DFT results

crystal; space group; case; theory; cell volume per atom [Å^3/atom]; measured
Ga₆AgLa; P4/mmm; -; WC; 20; -
AlAsO₄; F4̄3m; -; r2SCAN+D3(BJ)-ATM; 20; AlAsO4 (P3121): volume 13.63 Å³/atom (293 K, diffraction)
VTiC; I4₁md; -; r2SCAN-L; 12; -
CuAuLa₂Ge₂; P3m1; -; r2SCAN meta-GGA; 23; -
half-Heusler PdScSb; -; -; vdW-DF-cx; 21; -
AlRh₂Ta; Fm3̄m; -; BEEF-vdW; 15; -
Ir₂VTa; I4̄m2; -; GGA-PBEsol; 15; -
TiRuV2N4; P3m1; -; GGA-PBEsol; 10; -
Ag₂MgGeSe₄; I4̄; -0.8% uniaxial strain along [100]; HSE06 hybrid DFT; 26; -
AlGa₃PN₃; Pm; -; GGA-PBEsol; 13; -
Ga₃Cu₂; P3̄m1; +1.5% uniaxial strain along [0001]; HSE06 hybrid DFT; 16; -
Sc4In3N7; R-3m; -; r2SCAN meta-GGA; 12; -
InTlLa₃; Imm2; -; mBEEF; 32; -
A15 AuV₃; -; -2.4% biaxial strain in the (001) plane; r2SCAN meta-GGA; 14; unstrained AuV3 (Pm-3m): volume 15.57 Å³/atom (diffraction)
CuBr₃; C2/m; -; rVV10; 25; -
TiCu₄Te₄; I4̄2m; -; B3PW91; 24; -